Simulation summary

Calculations on ReO3-type MoO3 in Pm-3m with r²SCAN yield an isotropic Poisson ratio (VRH) of 0.274, a longitudinal sound velocity vl (polycrystalline) of 9.476 km/s, a polycrystalline shear wave velocity of 5.286 km/s and a θD from the mean sound velocity of 733.3 K. As measured, MoO3 (Pnma) has a Debye temperature of 340 K (calorimetric, specific heat).
With PBEsol, we obtain for H4NBr phase IV an isotropic Poisson ratio (VRH) of 0.271, a longitudinal sound velocity vl (polycrystalline) of 3.946 km/s, a polycrystalline shear wave velocity of 2.212 km/s and a θD from the mean sound velocity of 336.4 K. Experimentally, H4NBr (solid, Pm-3m) has a Debye temperature of 223 K.
Calculations on Mg2Si in Fm-3m with LDA yield an isotropic Poisson ratio (VRH) of 0.180, a longitudinal sound velocity vl (polycrystalline) of 7.815 km/s, a polycrystalline shear wave velocity of 4.882 km/s and a θD from the mean sound velocity of 582.1 K. Experimentally, Mg2Si (Fm-3m) has a Poisson's ratio of 0.18 and a Debye temperature of 450 K (300 K).
With optB88-vdW, we obtain for BaTaO3 in Pm-3m an isotropic Poisson ratio (VRH) of 0.267, a longitudinal sound velocity vl (polycrystalline) of 6.041 km/s, a polycrystalline shear wave velocity of 3.407 km/s and a θD from the mean sound velocity of 468.8 K.
With LDA, we obtain for AlN in F-43m an isotropic Poisson ratio (VRH) of 0.240, an empirical-model Hv of 19.35 GPa, a longitudinal sound velocity vl (polycrystalline) of 10.57 km/s, a polycrystalline shear wave velocity of 6.187 km/s and a θD from the mean sound velocity of 942.8 K. In the lab, AlN (P63mc) shows a Poisson's ratio of 0.25 (ceramic, hot-pressed), a Knoop hardness of 1200 kgf/mm² (ceramic, 100 g load) and a transverse speed of sound of 6.27 km/s (ceramic, hot pressed, 1% porosity). In the lab, AlN (wurtzite, P63mc) shows a longitudinal speed of sound of 10127 m/s and a Debye temperature of 950 K (0 K, calorimetric).
With GFN1-xTB (tight binding), we obtain for AgBr in F-43m an isotropic Poisson ratio (VRH) of 0.429, a longitudinal sound velocity vl (polycrystalline) of 3.022 km/s, a polycrystalline shear wave velocity of 1.065 km/s and a θD from the mean sound velocity of 114.0 K. In experiments on AgBr (Fm-3m), the longitudinal speed of sound is 2.9 km/s and the Debye temperature is 144 K (298 K, calorimetric, fitted to room-temperature data). In experiments on AgBr (NaCl type, Fm-3m), the Poisson's ratio is 0.397 (polycrystal, Voigt average from single-crystal elastic constants).
With MACE-MPA-0+D3(BJ) (machine-learned potential), we obtain for cubic BaSnO3 (relaxed from P4mm) an isotropic Poisson ratio (VRH) of 0.242, a longitudinal sound velocity vl (polycrystalline) of 6.050 km/s, a polycrystalline shear wave velocity of 3.530 km/s and a θD from the mean sound velocity of 479.4 K. As measured, it has a Poisson's ratio of 0.22 (cubic, ceramic, 298 K, about 95% dense, derived from measured E and G), a longitudinal speed of sound of 6373 m/s (cubic, ceramic, ultrasonic pulse-echo), a transverse speed of sound of 3.814 km/s (polycrystal, 95% dense, ultrasonic pulse-echo) and a Debye temperature of 497 K (single crystal, calorimetric, flux-grown, undoped).
Calculations on ordered Ta0.875Nb0.125 in Im-3m with PBE yield an isotropic Poisson ratio (VRH) of 0.361, a longitudinal sound velocity vl (polycrystalline) of 4.184 km/s, a polycrystalline shear wave velocity of 1.951 km/s and a θD from the mean sound velocity of 248.3 K.
With PBE, we obtain for half-Heusler TiNiSi an isotropic Poisson ratio (VRH) of 0.259, a longitudinal sound velocity vl (polycrystalline) of 7.438 km/s, a polycrystalline shear wave velocity of 4.241 km/s and a θD from the mean sound velocity of 576.6 K.
Calculations on CsCl-type RhAl with PBE yield an isotropic Poisson ratio (VRH) of 0.296, a longitudinal sound velocity vl (polycrystalline) of 6.280 km/s, a polycrystalline shear wave velocity of 3.378 km/s and a θD from the mean sound velocity of 470.6 K.
With PBE, we obtain for KAlHf2O6 in Fm-3m an isotropic Poisson ratio (VRH) of 0.297, a longitudinal sound velocity vl (polycrystalline) of 6.256 km/s, a polycrystalline shear wave velocity of 3.358 km/s and a θD from the mean sound velocity of 462.7 K.
Calculations on cubic CsPbBr3 with PBEsol yield an isotropic Poisson ratio (VRH) of 0.318, a longitudinal sound velocity vl (polycrystalline) of 2.627 km/s, a polycrystalline shear wave velocity of 1.357 km/s and a θD from the mean sound velocity of 131.6 K.